Computed values

## Al7Te10 (R32)
r²SCAN+rVV10 results
shear modulus: 17 GPa
modulus of elasticity in tension: 41 GPa

## Li5AuO4 (I-4)
DFT-r2SCAN results
E_f: -1.61 eV per atom

## Mg2SnSe4 (Cmmm)
r²SCAN+rVV10 results
crystal density: 4.92 g/cc
decomposition energy (negative if stable): 4 meV atom⁻¹
cohesive energy Ec: 3.57 eV per atom

## (001) Zr3Ru2Pb2 surface (I4/mmm)
the study of adsorption in HSE06+D4 (starting from r²SCAN's structures) results
H adsorption energy (HSE06+D4): 0.32 eV

## RbK6Li5Ba5Zn6GeF36 (Cm)
r²SCAN0 results
E_f: -3.27 eV per atom

## (110) PtTlBi surface (F-43m)
r²SCAN+rVV10 results
work function Φ: 4.24 eV

## (110) Cd3ZnBe2S6 surface (I-42d)
r²SCAN+rVV10 results
surface energy σ: 0.66 J m-2

## Na6WN4 (P63mc)
DFT-r2SCAN results
crystal density: 3.89 g/cc
decomposition energy (negative if stable): -42 meV atom⁻¹
cohesive energy Ec: 3.50 eV per atom

## Fe5Pd (P6/mmm)
DFT-r2SCAN results
largest site-resolved magnetic moment: 2.96 μB
magnetisation μ0M: 2.04 T
magnitude of the spin polarization at the Fermi level: 68 %
energy advantage of parallel spin alignment over the best alternative arrangement: 76 meV per magnetic atom

## Ba6IrGa2 (P-62m)
DFT-r2SCAN results
magnetic moment per atom: 0.00 μB/atom

## ZnBeO2 (Ia-3d)
DFT-r2SCAN results
magnetic moment per atom: 0.00 μB/atom

## CdZrO3 (R-3)
DFT-r2SCAN results
bulk modulus K: 153 GPa

## Ta4BeB7 (P63/mmc)
DFT-r2SCAN results
atomic volume: 9.3 Å³ per atom

## Bi2Te2S (P-3c1)
DFT-HSE06 results
calculated smallest direct band-gap energy Eg,dir: 0.96 eV
observed: Bi2Te2S (R-3m): band gap = 0.22 eV (polycrystal, from the Seebeck coefficient against temperature)

## PbBi30TcSe40S8 (P1)
DFT-HSE06 results
calculated band-gap energy: 0.72 eV

## Zn7Be24GeTe32 (P-43m)
HSEsol results
calculated band-gap energy: 1.38 eV

## Pd2Nb5W2N6 (R3m)
r²SCAN+rVV10 results
magnetic moment per atom: 0.00 μB/atom

## BaIn2O4 (P21/c)
DFT-HSE06 results
atomic volume: 14.8 Å³ per atom
observed: volume = 14.68 Å³/atom (diffraction)

## MoSeCl (P-1)
r²SCAN+rVV10 results
crystal density: 5.57 g/cc
decomposition energy (negative if stable): 32 meV atom⁻¹
cohesive energy Ec: 4.28 eV per atom

## (11-20) Zn4InAsSe4 surface (R3m)
r²SCAN+rVV10 results
surface energy σ: 0.53 J m-2

## CaY3Ni4 (P3m1)
a learned potential, on a structure that the potential relaxed and DFT didn't results
equilibrium volume V0 from ML force field relaxation only (no DFT relaxation): 23.03 Å³ per atom
energy of formation ΔEf from a machine-learned interatomic potential at the geometry optimized with that potential rather than DFT: -0.243 eV per atom
ΔE_MLIP vs. competing phases (MLIP-relaxed, not DFT-relaxed): 139 meV atom⁻¹

## Sc6Nb2C7 (C2)
DFT-r2SCAN results
crystal density: 4.63 g/cc
decomposition energy (negative if stable): 185 meV atom⁻¹
cohesive energy Ec: 6.53 eV per atom
total density of states (TDOS) at EF: 0.40 per eV per atom

## V6B12H (P-62m), no spin
DFT-r2SCAN results
E_f: -0.62 eV per atom

## (331) TaW2Mo surface (Fm-3m)
DFT-r2SCAN results
work function Φ: 4.40 eV

## Hf2TiAl (I4/mmm)
DFT-r2SCAN results
crystal density: 9.35 g/cc
decomposition energy (negative if stable): 55 meV atom⁻¹
cohesive energy Ec: 5.47 eV per atom
total density of states (TDOS) at EF: 0.88 per eV per atom

## Ge3AsTe6 (P21/m)
r²SCAN+D4 results
exfoliation energy (E_exf): 22.2 meV/Å^2
exfoliation energy per unit area without the van der Waals term: 8.1 meV/Å^2

## LaWO4 (Cmc21)
DFT-r2SCAN results
E_f: -2.96 eV per atom

## MgBeF4 (I41/a)
r²SCAN+U, scaled to measurement results
Mn²⁺ emission energy (r2SCAN+U): 2.33 eV

## Ba3Cu2Se2F4 (I4/mmm)
DFT-HSE06 results
E_f: -2.72 eV per atom

## Cu16Zn7GeSi8Te16S16 (P2)
r²SCANh results
calculated SOC-corrected band gap: 1.56 eV
crystal density: 5.08 g/cc
decomposition energy (negative if stable): 63 meV atom⁻¹

## (01-12) Sm2Mg2NiCuBi4 surface (R3m), no spin
r²SCAN+rVV10 results
surface energy σ: 0.95 J m-2

## Pr2ScNbO7 (Imma)
DFT-HSE06 results
remark: 4f levels left out
calculated band-gap energy: 4.20 eV